Formula & Symmetry & Case & expt. & Theory & Calculated energy band gap [eV] \\
\hline
tetragonal Zn2Au2La & I4/mmm & - & - & HISS+SOC & 0.00 \\
hexagonal Hf2SiC & P63/mmc & - & - & r2SCAN & 0.00 \\
double perovskite YNaCs2I6 & Fm-3m & - & YNaCs2I6 (P21/c): optical gap 3.65 eV (powder, diffuse reflectance) & HSE12 & 4.56 \\
zinc blende CoN & - & - & - & HSE06 & 0.00 \\
monoclinic GaAcLi2Se3S & Cm & - & - & SCAN0 & 3.90 \\
monoclinic Sn4S7Te & Pm & - & - & LDA & 0.00 \\
yavapaiite-type HfBaP2O8 & - & -0.75% uniaxial strain along [001] & - & r2SCAN & 5.62 \\
monoclinic AlGaInP3 & Cc & - & - & PBE0 & 2.99 \\
monoclinic Hg3Se2Te & C2 & - & - & evGW0@PBEsol & 0.88 \\
NiAs-type MgSe & - & -0.75% biaxial strain in the (0001) plane & unstrained MgSe (zincblende, F-43m): band gap 4.0 eV & HSE12 & 3.62 \\
trigonal ScCa2S3 & P-3m1 & - & - & WC & 0.00 \\
tetragonal Cd3Ni2Co & P4/mmm & on the lattice of CoNi2Ga3 & - & HSE06 & 0.00 \\